DFT results

| crystal | symmetry | case | method | remark | result | experiment |
|---|---|---|---|---|---|---|
| ordered InSe₀.₅S₀.₅ | R3m | +2.25% shear strain between [1-100] and [0001] | SevenNet-l3i5+D3(BJ) (machine-learned potential) | - | energy relative to the unstrained cell 0.369 meV/atom; shear stress 0.187 GPa | - |
| zinc monosulfide | R3m | - | PW91 | - | theoretical band gap 2.21 eV | ZnS (phase not stated): band gap = 3.68 eV (300 K, direct) |
| BiSb3Se2Te4 | Cm | +0.8% biaxial strain in the (001) plane | HSE06@PBE | doubtful: the gap is so narrow that the bands may be crossed or inverted | theoretical smallest direct gap 0.116 eV | - |
| spinel copper thiochromite | - | - | SevenNet-0 (machine-learned potential) | - | volume 17.1 Å³/atom | volume = 16.88 Å³/atom (diffraction) |
| CdMnTe2 | Cm | - | DFT-PBEsol | doubtful | electron effective mass 1.21 m_e | - |
| ScInN2 | R-3m | - | GW (G₀W₀@PBE) | - | theoretical smallest direct gap 3.020 eV | - |
| ordered Al₀.₅Ga₁.₅O₃ | R3 | +3% biaxial strain in the (0001) plane, other dimensions held | DFT (LDA) | - | theoretical band gap 2.74 eV | Al0.5Ga1.5O3 (alloy, monoclinic beta, C2/m): band gap = 5.15 eV (film, XPS energy loss onset) |
| zirconium chloride | P2/c | - | HSE06@PBE | - | theoretical smallest direct gap 5.216 eV | - |